Simulation summary

DFT (PBE) run on 2H-silver nickel oxide [P6_3/mmc] finished: volume = 11.7 Å³ per atom; vs lab value: AgNiO2 (R-3m): volume = 11.45 Å³/atom (diffraction)